Computed values

DFT-r2SCAN predicts that the lanthanum iridium oxide LaIrO3 (space group Pnma) has a lattice contribution to the thermal conductivity at 300 K, maximized over direction (Boltzmann equation, r2SCAN functional) of 7.50 W/mK.
DFT-r2SCAN predicts that a (110) slab of Ti-Ni-Cu compound TiNi6Cu (space group P4/mmm) has a surface energy per unit area of 2.5 J/m^2.
DFT-r2SCAN predicts that a (110) slab of manganese iron silicide MnFeSi2 (space group P21) has a surface energy per unit area of 1.8 J/m^2.
r2SCAN+U gives Li3Ni4O8Sb (space group C2/m) a D_calc of 5.60 g/cm3 and a signed distance to the hull of all other phases (positive above) of 38 meV/atom.
an optimally tuned hybrid with spin-orbit coupling gives MgBeTe2 (space group I-42d) a calculated band gap Eg of 3.2 eV.
HSEsol, of the electrons alone, at long wavelengths gives Cu2Ga2SeTe3 (space group C2) a Δn of 0.037 and a RI of 3.053.
r2SCAN+U+rVV10 gives CdI2-type NiO2 a cell volume per atom of 10 Å³/atom.
HSE06, of the electrons alone, at long wavelengths gives Hf2N2O (space group P1) a Δn of 0.042 and a RI of 2.449.
HSE06+MBD-FI (on r2SCAN+D4's structures) predicts that the hafnium telluride HfTe3 (space group P21/m) (scheme: MBD-FI, parts: layers) has an interlayer binding energy (HSE06+MBD-FI) of 23.5 meV/Å².
MPB, on r2SCAN+rVV10 with the gap of HSE06 gives the magnesium indium selenide Mg3In2Se6 (space group R3) a smallest centre-to-centre separation of a waveguide pair at λ = 1550 nm of 1819 nm.
DFT-r2SCAN gives the vanadium carbide V5C2 (space group C2/c) a magnetic moment of 0.0 Bohr magnetons per atom.
DFT-r2SCAN gives Ca3Ge3O12Sc2 garnet a D_calc of 4.21 g/cm3, a signed distance to the hull of all other phases (positive above) of -67 meV/atom and an atomization energy per atom of 5.94 eV/atom.
DFT-r2SCAN predicts that CuPN2 (space group I-42d) has a calculated Kane parameter Ep for the transition across the lowest direct bandgap of 0.00 eV.
DFT-r2SCAN gives the (001) surface of Ti4GaC2 (space group Cmcm) a surface energy per unit area of 2.2 J/m^2.
DFT-r2SCAN gives the (111) surface of CaGeN (space group P4/nmm) a surface energy per unit area of 0.7 J/m^2.
r2SCAN+rVV10 gives the cadmium beryllium selenide CdBe2Se3 (space group Cmc21) a D_calc of 5.05 g/cm3 and an atomization energy per atom of 3.72 eV/atom.
optB86b-vdW gives La(CN2)F (space group Cmcm) a magnetic moment of 0.0 Bohr magnetons per atom.
DFT-r2SCAN predicts that the magnesium boride MgB6 (space group Pm-3m) has a calculated smallest direct gap of 0.90 eV.
DFT-r2SCAN predicts that the Zr-Ni-Ru compound Zr4NiRu3 (space group Im-3m) has a rigidity modulus of 75 GPa and a modulus of elasticity of 197 GPa.
r2SCAN+rVV10 predicts that the calcium fluoride CaF2 (space group Fm-3m) (remark: without LO-TO splitting) has a top zone-centre optical mode of 334 cm^-1. In the lab, it shows a highest zone-centre phonon of 323 cm⁻¹ (fluorite, single crystal, 300 K, Raman spectroscopy).
an optimally tuned hybrid with spin-orbit coupling gives Cd2ZrO4 (space group P4322) a calculated band gap Eg of 3.9 eV.
MPB, on r2SCAN with the gap of HSE06 predicts that Al2GeMgN4 (space group I-42m) has a smallest centre-to-centre separation of a waveguide pair at λ = 450 nm of 723 nm.
AMSET without the carriers' screening of phonons (r2SCAN's bands fitted to HSE06's, with spin-orbit coupling) gives the aluminum molybdenum oxide Al2MoO6 (space group P42/mnm) an electron mobility at 900 K (AMSET) of 3 cm²/Vs, an AMSET power factor at 900 K and optimal electron doping of 2.5 μW/(cm K²), a Seebeck coefficient calculated with AMSET at 900 K and an electron concentration of 10¹⁹ cm⁻³ of -422 μV K⁻¹, a peak n-type ZT at 900 K with an assumed lattice thermal conductivity of 0.20, a μe (AMSET, 900 K, second-best axis) of 2 cm²/Vs and an intrinsic electron–polar-phonon scattering rate at 900 K of 499.6 per ps.
rev-vdW-DF2 gives the strontium telluride SrTe2 (space group I4/mcm) a magnetic moment of 0.0 Bohr magnetons per atom.